Computed values

Calculations on BaLa2RuO7 [P2_1/c, #14] with HSE06 hybrid DFT yield a computed least direct gap of 1.31 eV.

Calculations on Zr3Rh4Ge2Si2 [Immm, #71] with r2SCAN meta-GGA yield a field gradient Vzz (Rh) of -4.09 ×10²¹ V/m², a field gradient's asymmetry (Rh) of 0.89, a field gradient Vzz (Ge) of 8.87 ×10²¹ V/m², a field gradient's asymmetry (Ge) of 0.45, a quadrupole coupling size (Ge) of 42.1 MHz and a highest NQR line (Ge) of 6.89 MHz.

With r2SCAN meta-GGA, we obtain for Rb2Cr2O7 [C2/c, #15] a distance to the next valence band of 0.00 eV.

Calculations on Ba2MgBiAs [Cmc21] with r2SCAN+rVV10 yield a bulk modulus of 35 GPa.

Calculations on K2AuH [Cmcm, #63] with r2SCAN+rVV10 yield a nearest neighbours (K–H) of 2.70 Å and a nearest neighbours (Au–Au) of 2.85 Å.

With r2SCAN meta-GGA, we obtain for Ag3Au8In2 [Cmmm, #65] a mean interband ε2 from 800 to 2500 nm of 42.

With r2SCAN meta-GGA, we obtain for La2Fe5C4 [Fmmm, #69] a field gradient Vzz (La) of -19.2 ×10²¹ V/m², a field gradient's asymmetry (La) of 0.80, a quadrupole coupling size (La) of 95.5 MHz, a highest NQR line (La) of 19.0 MHz, a field gradient Vzz (C) of 0.75 ×10²¹ V/m² and a field gradient's asymmetry (C) of 0.16.

With r2SCAN meta-GGA, we obtain for A15 V3Ir [Pm-3n] a colour CIELAB (L*) of 85, a colour CIELAB (a*) of 1, a colour CIELAB (b*) of 2 and a colour CIELAB (C*) of 2.

Calculations on MgNi2Ga [P4/mmm, #123] with r2SCAN meta-GGA yield a nearest neighbours (Ni–Ga) of 2.46 Å and a nearest neighbours (Mg–Ni) of 2.65 Å.

With r2SCAN meta-GGA, we obtain for CaCrO4 [I4_1/amd, #141] a quadrupole coupling size (Cr) of 5.33 MHz, a highest NQR line (Cr) of 2.66 MHz, a field gradient Vzz (O) of 3.57 ×10²¹ V/m², a field gradient's asymmetry (O) of 0.15, a quadrupole coupling size (O) of 2.21 MHz and a highest NQR line (O) of 0.660 MHz. In the lab, CaCrO4 (I41/amd) shows a quadrupole coupling of 4.55 MHz (for Cr, for ⁵³Cr, at 295 K, by nuclear magnetic resonance).

With r2SCAN meta-GGA, we obtain for Pm2Sm3PuN6 [C2/m, #12] a sizes of spin moments without 4f moments (with spin-orbit coupling, Pu) of 3.85 μB and a net spin moment without 4f moments (with spin-orbit coupling) of 4.25 μB per formula unit.

Calculations on PbSn2As2 [R-3m, #166] with r2SCAN+rVV10 yield a colour CIELAB (L*) of 90, a colour CIELAB (a*) of 0.00, a colour CIELAB (b*) of 0.00 and a colour CIELAB (C*) of 0.00.